When an ultrathin sheet of SnZrSe4 (on the lattice of TiSnSe4) is calculated with PBEsol, the mean nearest-neighbour (NN) spacing is 2.664 Å, the z_max − z_min of the atomic positions is 3.299 Å and the average Zr-site bond length (6 nearest neighbors) is 2.667 Å.
When an ultrathin sheet of MoW2S3Se3 (+3.6% uniaxial strain in its plane, at right angles to a shortest lattice vector) is calculated with HSE06@PBE (remark: doubtful), the ionisation energy is 5.54 eV.
We ran PBE0@PBE on zinc-blende SiGe (F-43m) and found that its theoretical band gap E_g is 1.69 eV. When Si0.5Ge0.5 (alloy, amorphous) is measured, the optical gap is 1.43 eV (film, hydrogenated a-Si,Ge:H, about 50 at.% Ge, magnetron sputtered, Tauc plot).
When delta-TiH2 (Fm-3m) is calculated with PBEsol, the a-axis lattice constant is 4.375 Å, the theoretical density is 3.956 g cm⁻³ and the mean nearest-neighbour (NN) spacing is 1.895 Å. In experiments on it, a = 4.465 Å (diffraction) and the density is 3.75 g/cm³ (fcc).
When C15 HfNi2 (Fd-3m) is calculated with PBEsol, the E_f is -0.50 eV atom⁻¹.
We ran PET-OMat-S (machine-learned potential) on Ni2InSn (Fm-3m) (+1% biaxial strain in the (001) plane) and found that its strain energy per atom is 0.939 meV/atom and its average in-plane stress (tensile positive) is 0.947 GPa.
When GePbCSn (P-4m2) (-1.6% biaxial strain in the (001) plane) is calculated with PBE, the mean atomic volume is 23.9 A^3/atom.
When HfOTe (P3m1) is calculated with rev-vdW-DF2, the E_f is -1.96 eV atom⁻¹.
When trigonal ScB2N3 (P3m1, trigonal) (on the lattice of AlB2N3) is calculated with HSE06, the theoretical direct band gap is 2.614 eV.
We ran PBE on wurtzite H4NF and found that its theoretical direct band gap is 6.180 eV.
When SrTi2SnO6 (P4/mmm) is calculated with PBEsol, the theoretical direct band gap is 1.588 eV.
When lonsdaleite (carbon) (P6_3/mmc, hexagonal) (+0.8% biaxial strain in the (0001) plane) is calculated with RPBE, the mean atomic volume is 5.9 A^3/atom. Measurements on unstrained C (P63/mmc) find a volume of 5.66 Å³/atom (diffraction).
When monoclinic Ta2W2Se7Te (Pm, monoclinic) is calculated with optB88-vdW, the mean atomic volume is 22.9 A^3/atom.
We ran LDA on monoclinic ZnPtZr4 (C2/m, monoclinic) and found that its mean atomic volume is 19.0 A^3/atom.
When tetragonal SnHfSi2O8 (I-4m2, tetragonal) (-1% uniaxial strain along [001]) is calculated with PBEsol, the mean atomic volume is 10.8 A^3/atom.
When rhombohedral VTi3C2N2 (R-3m, rhombohedral) (-0.8% uniaxial strain along [0001]) is calculated with PET-OMAD-S (machine-learned potential), the mean atomic volume is 9.2 A^3/atom.
When hexagonal GaInS2 (P-6m2, hexagonal) is calculated with PET-OMat-S+D3(BJ) (machine-learned potential), the elastic stiffness coefficient c44 is 10.77 GPa.
We ran PBEsol on monoclinic ZnMnS2 (Cm, monoclinic) (+1% biaxial strain in the (010) plane) and found that its longest center-to-vertex distance in the Zn coordination polyhedron is 2.341 Å and its out-of-plane strain normal to (010) is -0.887 %.
We ran PBE on AuFeSe2 (R3m) and found that its a-axis lattice constant is 4.102 Å, its cell parameter along the c axis is 19.77 Å, its theoretical density is 7.102 g cm⁻³ and its mean nearest-neighbour (NN) spacing is 2.424 Å.
We ran PW91 on W4N3 (I4/mmm) (on the lattice of Nb4N3) and found that its average DOS within approximately ±0.2 eV of the Fermi level is 0.855 states/eV per atom.
We ran PBE+D3(BJ) on trigonal platinum disulfide (P-3m1, trigonal) and found that its G_H is 49.30 GPa, its Hill-averaged Young's modulus is 116.6 GPa, its elastic stiffness coefficient c11 is 231.3 GPa, its elastic stiffness coefficient c12 is 65.16 GPa, its elastic stiffness coefficient c13 is 31.73 GPa and its elastic stiffness coefficient c33 is 38.67 GPa.
When orthorhombic Al4P2AsSb (Pmm2, orthorhombic) (+1.5% uniaxial strain along [100]) is calculated with PET-MAD-S 1.6 (machine-learned potential), the strain energy per atom is 1.556 meV/atom and the uniaxial stress (tension positive) is 1.432 GPa.
When rhombohedral Si2GeSn (R3m, rhombohedral) is calculated with GFN1-xTB (tight binding), the mean atomic volume is 24.6 A^3/atom.
We ran HSE03 on indium nitride and found that its theoretical direct band gap is 0.541 eV. Experimentally, it has a band gap of 0.7 eV (300 K, direct).